First-principles data

Er3Cu3Sb4 (I-43d, cubic) / r²SCAN / G-modulus 56 GPa / Young's modulus (Y) 138 GPa
Ga7BN8 (Cm), Fe on Ga's site / r2SCAN, against HSE06's band edges / donor transition level below the conduction band minimum 2.78 eV / acceptor energy level E_A measured from the top of the valence band 2.62 eV / deepest defect level measured from the nearest band edge 0.77 eV
Bi2Mg4O9 (P-3c1, trigonal), (0001) slab / r²SCAN / r²SCAN adsorption energy E_ads of molecularly adsorbed H2 -0.12 eV
Ca4Mg3Al5 (P6_3/mmc, hexagonal) / r2SCAN+rVV10 / proportion of the equilibrium crystal habit covered by {0001} faces 11.7 %
In3CrO6 (Ia-3) / r2SCAN+U+rVV10 / E_form -2.0 eV/atom
MgHg2Se2S (Cmc2_1, orthorhombic) / r2SCAN+rVV10 / static dielectric constant 14
Gd2Si4CN6 (P2_1/c, monoclinic), (021) slab / r²SCAN / specific surface energy 2.1 J/m2
TiNb2C2 (R-3m, rhombohedral) / r2SCAN, quasi-harmonic to first order / mean linear thermal expansion coefficient at 300 K from r2SCAN 5.1 ppm/°C / mean linear CTE (300–1000 K, r2SCAN) 6.2 ppm/°C / r2SCAN Grüneisen parameter γ at 300 K 1.41 / isochoric temperature derivative of pressure at 300 K from r2SCAN 3.51 MPa/K
Y5Si3 (P63/mcm), (10-12) surface / r²SCAN / electron work function 3.4 eV; vs expt.: Y5Si3 (P63/mcm): work function = 3.5 eV
Al3BN4 (Cm), (31-3) surface / r²SCAN / specific surface energy 1.9 J/m2
SrMg2Sb2 (P-3m1, trigonal) / HSE06 / calculated band gap 1.5 eV
Sn7RuO16 (R-3) / r2SCANh / magnetization M 0.0 Bohr magnetons per atom
LaTa3O9 (Pnma) / r²SCAN / cell volume per atom 12 Å³ per atom; vs expt.: volume = 12.11 Å³/atom (diffraction)
ZnWO4 (P2/c) / DD-r2SCANH with spin-orbit coupling / calculated band gap 5.0 eV
hcp Zn (P6_3/mmc, hexagonal) / r2SCAN+rVV10 / ρ_calc 7.71 g/cc / atomisation energy per atom 1.68 eV/atom / DOS at E_F 0.177 per eV per atom; vs expt.: density = 7100 kg/m³ (hcp, 293 K), cohesive energy = 1.35 eV per atom (hcp)
BaAu3Ga2 (Cmcm, orthorhombic) / r²SCAN / ρ_calc 10.90 g/cc / energy above the convex hull of competing phases -16 meV/atom / atomisation energy per atom 3.59 eV/atom / DOS at E_F 0.47 per eV per atom
PbPtBr6 (C2/c, monoclinic), Bi incorporated on the Pt sublattice / r2SCAN+rVV10, against HSE06's band edges / donor transition level below the conduction band minimum 1.93 eV / acceptor energy level E_A measured from the top of the valence band 0.95 eV / deepest defect level measured from the nearest band edge 0.95 eV
CePt2In6Sn (I4/mmm, tetragonal) / r2SCAN+rVV10 / G-modulus 39 GPa / Young's modulus (Y) 102 GPa
Y4C2I5 (C2/m, monoclinic) / r2SCAN+rVV10 / ρ_calc 5.39 g/cc / energy above the convex hull of competing phases 22 meV/atom / atomisation energy per atom 4.90 eV/atom / DOS at E_F 0.16 per eV per atom
Ba3Sr4O7 (Immm), (011) surface / r²SCAN / specific surface energy 0.6 J/m2
La4Ti3O12 (R-3, rhombohedral) / DD-r2SCANH with spin-orbit coupling / E_g^dir − E_g (DD-r2SCANH) 0.00 eV
Cs2Li2TiO4 (P-1, triclinic) / HSE06 / calculated direct gap E_g^dir 5.70 eV / calculated energy gap including spin-orbit interaction 5.58 eV
foordite SnNb2O6, (100) slab / r²SCAN / ionization energy 5.5 eV
Cd2Sn2SbP3 (C2, monoclinic) / r²SCAN / ρ_calc 5.09 g/cc / energy above the convex hull of competing phases 27 meV/atom / atomisation energy per atom 2.80 eV/atom
Ti3RhC2 (P6_3/mmc, hexagonal), (0001) slab / r²SCAN / specific surface energy 2.2 J/m2
CsSb2S4 (P-1, triclinic) / r2SCAN+rVV10 / E_form -0.7 eV/atom
Hf5O2 (C2/c, monoclinic), (112) slab / r2SCAN+rVV10 / specific surface energy 2.2 J/m2
Cu2HgGeTeS3 (Cm), Co on Cu's site / the study of a defect (r2SCAN, along one configuration coordinate) / full width at half maximum of the defect emission at 300 K 0.23 eV / total Huang-Rhys (HR) factor of the defect centre 9.1
Na2In2SiS6 (Cc, monoclinic) / r2SCAN+rVV10 / cell volume per atom 25 Å³ per atom; vs expt.: volume = 24.43 Å³/atom (293 K, diffraction)
Gd (R-3m) / r²SCAN / largest atomic magnetic moment 7.71 Bohr magnetons / saturation magnetization 0.00 T / absolute value of the spin polarization at E_F 0.00 % / energy gain of the FM state over the most stable alternative spin configuration -6 meV per magnetic atom; vs expt.: Gd (hcp, P63/mmc): saturation magnetisation = 2.66 T (0 K); Gd (phase not stated): ordered moment = 7 μB (for Gd, 4.2 K, neutron diffraction)
SrYScTe4 (Pnma, orthorhombic), (001) slab / r²SCAN / specific surface energy 0.5 J/m2
V5SiC2 (I4/mcm, tetragonal) / LDA / magnetization M 0.0 Bohr magnetons per atom